Calculated properties

formula  symmetry  system  measured  theory  remark  result
Sc6As4SeS  C2  -  -  LAK  -  density of states within about 0.4 eV of the Fermi level 0.322 states/eV per atom
L10 NiFe  P4/mmm  -  NiFe (alloy, Fm-3m): ordered moment 2.6 μB (for Fe, neutron diffuse scattering)  LDA  not the ground state  density of states within about 0.4 eV of the Fermi level 1.407 states/eV per atom; largest spin moment on one atom 2.100 μB
SnSi₄C  P3m1, #156  -3% biaxial strain in the (0001) plane, other dimensions held  -  v2-sregTM  -  density of states within about 0.4 eV of the Fermi level 0.245 states/eV per atom
ferberite (iron tungstate)  -  -  ordered moment 4.75 μB (for Fe, 30 K, neutron powder diffraction)  GGA-PBEsol  -  density of states within about 0.4 eV of the Fermi level 0.485 states/eV per atom; spin polarisation near the Fermi level -99.66 %; largest spin moment on one atom 3.542 μB
Ti₂Ag  Cmmm, #65  -  -  r²SCAN  -  density of states within about 0.4 eV of the Fermi level 0.908 states/eV per atom; spin polarisation near the Fermi level 20.73 %; largest spin moment on one atom 1.076 μB
CeAs₅  P2₁/m, #11  on the lattice of CeP5  -  PBEsol+D4  -  density of states within about 0.4 eV of the Fermi level 1.019 states/eV per atom
Nb₂CrFe₃  P6₃/mmc, #194  -1.2% uniaxial strain along [0001]  -  GGA-PBEsol  -  density of states within about 0.4 eV of the Fermi level 1.358 states/eV per atom; spin polarisation near the Fermi level -11.02 %; largest spin moment on one atom 0.659 μB; energy relative to the unstrained cell 1.619 meV/atom; uniaxial stress, positive in tension -3.211 GPa
RhCoAl2  Fm-3m  -  -  WC  -  density of states within about 0.4 eV of the Fermi level 0.410 states/eV per atom
Ba2Ir3O8  C2/m  +2.4% biaxial strain in the (001) plane, other dimensions held  -  GGA-PBEsol  doubtful: the average over energy may be far from the value at the Fermi level itself, and can even change the other way  density of states within about 0.4 eV of the Fermi level 0.473 states/eV per atom
ordered P₄Se₀.₅S₂.₅  C2/m, #12  -  -  mBEEF  -  density of states within about 0.4 eV of the Fermi level 0.134 states/eV per atom
HfV8Mo2W  P3m1  at 2.5 GPa  -  GGA-PBEsol  -  density of states within about 0.4 eV of the Fermi level 0.781 states/eV per atom
Cu₆SbVTe₈  P4̄m2, #115  -  -  GGA-PBEsol  -  density of states within about 0.4 eV of the Fermi level 0.402 states/eV per atom
VSiC₂  P3m1, #156  +1% uniaxial strain along [11-20], other dimensions held  -  r²SCAN  -  density of states within about 0.4 eV of the Fermi level 0.362 states/eV per atom; energy relative to the unstrained cell 1.378 meV/atom; uniaxial stress, positive in tension 3.928 GPa
HfCr₂N  Cmmm, #65  -  -  r²SCAN  -  density of states within about 0.4 eV of the Fermi level 0.832 states/eV per atom
Mn12Sn5  R32  on the lattice of Mn12Ge5  -  r²SCAN  -  density of states within about 0.4 eV of the Fermi level 0.727 states/eV per atom; spin polarisation near the Fermi level 13.73 %; largest spin moment on one atom 2.481 μB
HfFe₂Al  Pm3̄m, #221  -  -  GGA-PBEsol  -  density of states within about 0.4 eV of the Fermi level 1.121 states/eV per atom; largest spin moment on one atom 0.165 μB; energy relative to the Fm-3m order 56.60 meV/atom